Simulation summary

Task: estimate the HSE06 result for SnMg3Li2P4 in P-3m1.
Answer: calculated least direct gap 0.78 eV and calculated band gap with spin-orbit coupling 0.77 eV

Q: What does HSE06 give for Os2K2O9 in P21?
A: The calculated least direct gap is 2.71 eV.

Task: estimate the HSE06 result for Li24V8O33 in Cm.
Answer: calculated least direct gap 4.60 eV

Q: What does HSE06 give for RbK2NaMg6Sn2O12 in C2/m?
A: The calculated least direct gap is 5.05 eV.

Q: What does HSE06 give for FeMg5GeO8 in Immm?
A: The calculated least direct gap is 3.35 eV and the density is 4.19 g/cm³.

Task: estimate the HSE06 result for TaSbO4 in Pna21.
Answer: calculated least direct gap 4.19 eV and calculated band gap with spin-orbit coupling 4.14 eV
Measurements on it find a band gap of 3.7 eV (powder, diffuse reflectance).

Task: estimate the HSE06 result for CdZnBe2Te4 in P21.
Answer: calculated least direct gap 2.72 eV

Task: estimate the HSE06 result for SrAl2O4 in Pnma.
Answer: calculated least direct gap 6.25 eV and calculated band gap with spin-orbit coupling 6.25 eV
As measured, SrAl2O4 (P21) has an optical gap of 6.5 eV (onset of fundamental absorption in VUV spectra).

Q: What does HSE06 give for Al22Zn7O40 in C2?
A: The calculated least direct gap is 5.78 eV.

Task: estimate the HSE06+D3 result for Bi2GeS4 in R-3m.
Answer: calculated least direct gap 1.04 eV, calculated band gap with spin-orbit coupling 0.56 eV, density 6.35 g/cm³ and energy above competing phases 75 meV/atom

Task: estimate the r2SCAN result for MnPbO3 in R-3.
Answer: calculated least direct gap 2.61 eV

Task: estimate the HSE06 result for Co2Y2O7 in Fd-3m.
Answer: calculated least direct gap 2.16 eV

Task: estimate the r²SCAN+rVV10 result for CsSeS in P-1.
Answer: calculated least direct gap 1.06 eV

Task: estimate the r2SCAN result for Sc2C3O9 in R32.
Answer: calculated least direct gap 4.62 eV

Task: estimate the HSE06 result for NaSi in C2/c.
Answer: calculated least direct gap 1.74 eV

Task: estimate the HSE06 result for Sn3Na2O7 in P-1.
Answer: calculated least direct gap 4.06 eV